In experiments on WSi2 (I4/mmm), the volume is 13.48 Å³/atom (diffraction). Calculations on C11b WSi2 with GGA-PBEsol yield a volume of 13.3 Å³/atom. When GeTe (Fm-3m) is measured, the volume is 27.27 Å³/atom (diffraction). Calculations on β-GeTe with rev-vdW-DF2 yield a volume of 28.0 Å³/atom. With PET-OMAD-S (machine-learned potential), we obtain for PbGe11 (space group #156) a volume of 24.2 Å³/atom. With MACE-MPA-0 (machine-learned potential), we obtain for SnSiO4 (space group #5) (+3% biaxial strain in the (010) plane) a volume of 19.6 Å³/atom. With LDA, we obtain for Ga2YLaO6 (space group #123) (at 3 GPa) a volume of 10.9 Å³/atom. Calculations on HgGa2Te4 (space group I-4) with PET-MAD-S 1.6 (machine-learned potential) yield a volume of 32.7 Å³/atom. As measured, Ti3Ag2La2O10 (I4/mmm) at ambient pressure has a volume of 12.43 Å³/atom (diffraction). With LDA, we obtain for layered perovskite Ti3Ag2La2O10 (at 5 GPa) a volume of 11.4 Å³/atom. With rigid-ion Morse (force field), we obtain for ZnMgSiGeO6 (space group #146) (+1.5% biaxial strain in the (0001) plane) a volume of 9.7 Å³/atom.